Calculated properties

monoclinic AlCa2Tl3 in Cm, No. 8 by AM05 → calculated VBM–CBM gap 0.0 eV
tetragonal O4ScTa in I4_1md, No. 109 by HSE06 → calculated VBM–CBM gap 4.8 eV
K2MgH3F in Immm, +1% biaxial strain in the (001) plane by DD-PBE0 → calculated VBM–CBM gap 6.3 eV
Sb2Se2Te in C2/m by HSE06+D3(BJ) → calculated VBM–CBM gap 0.4 eV
orthorhombic GePt in Imm2, No. 44 by r2SCAN → calculated VBM–CBM gap 0.0 eV [measured: GePt (Pnma): band gap 0 eV (a metal, no gap)]
Cd2Hg2ZnTe5 in Cm by rev-vdW-DF2 → calculated VBM–CBM gap 0.0 eV
triclinic ordered Hg0.2Zn0.8Te0.2S0.8 in P1, No. 1 by HSE06 → calculated VBM–CBM gap 2.3 eV
rhombohedral GeLu2MgO6 in R3, No. 146, under biaxial strain of -2.4% in the (0001) plane by TASK → calculated VBM–CBM gap 6.4 eV
monoclinic BrCLaN2 in P2_1/m, No. 11 by HSE06 → calculated VBM–CBM gap 4.6 eV
orthorhombic Al4NP3 in Amm2, No. 38, +1.5% equibiaxial strain in (001), other strain components zero by WC → calculated VBM–CBM gap 0.0 eV
rhombohedral MgO6Sc2Si in R3, No. 146 by r2SCAN+D3(BJ)-ATM → calculated VBM–CBM gap 5.2 eV
MgZrIrCo in F-43m by HSE12 → calculated VBM–CBM gap 0.0 eV
trigonal CHf2N4 in P-3m1, No. 164 by GW (G₀W₀@r2SCAN) → calculated VBM–CBM gap 3.6 eV
LaNiO4 in P-1 by HSE06 (remark: doubtful) → calculated VBM–CBM gap 2.2 eV
SrCaCd2Sn2 in P3m1, on the lattice of SrCaZn2Sn2 by HSE06 (remark: doubtful: it relaxed to a cell whose proportions differ from the given one's by over 8%) → calculated VBM–CBM gap 0.0 eV
LuTi2Al2Ga2 in Imm2 by HSE06 → calculated VBM–CBM gap 0.0 eV
V2O5 in P-1, at 3 GPa by evGW0@r2SCAN → calculated VBM–CBM gap 3.6 eV [measured: V2O5 (orthorhombic alpha-V2O5, Pmmn) at ambient pressure: optical gap 2.47 eV (powder, UV-Vis absorption)]
orthorhombic AgCa in Cmcm, No. 63 by AM05 → calculated VBM–CBM gap 0.0 eV
GaAl2B2N5 in Imm2, at 8 GPa by r2SCAN0 → calculated VBM–CBM gap 5.1 eV
black orthorhombic CsI3Pb, -1.6% strain applied along the [100] axis by r2SCAN0 → calculated VBM–CBM gap 4.1 eV
cubic AgAlPtW in F-43m, No. 216 by PBEsol → calculated VBM–CBM gap 0.0 eV
orthorhombic ZnSiN2 in Pna21, +1.8% shear strain between [001] and [100] by DSH (remark: doubtful: differences from other cells or methods may come from unequal k-meshes, smearings or other settings) → calculated VBM–CBM gap 5.5 eV
monoclinic S4Se4Sn2TaZr in C2/m, No. 12 by LDA → calculated VBM–CBM gap 0.0 eV
orthorhombic ordered Ti0.25Zr0.75N in Pmmm, No. 47 by HSE12s → calculated VBM–CBM gap 0.0 eV